DFT results

* caesium hexafluoroantimonate (R$\bar{3}$): GGA-PBE frequency of the lowest Γ-point optical mode (negative values denote imaginary frequencies) 55.29 cm⁻¹
* tungsten disulphide (P6$_{3}$/mmc), uniaxially strained by +3% along [11$\bar{2}$0]: PBE+D3(BJ) atomic volume 18 Å3/atom [experiment: unstrained WS2 (P63/mmc): volume = 17.68 Å³/atom (diffraction)]
* BaSrHfPbO$_{6}$ (F$\bar{4}$3m): RPBE theoretical minimum direct energy gap 2.226 eV
* K$_{2}$Pb$_{2}$PSb (P3m1): PET-MAD-S 1.6 (machine-learned potential) (remark: without LO-TO splitting) highest Γ-point phonon frequency 238 cm⁻¹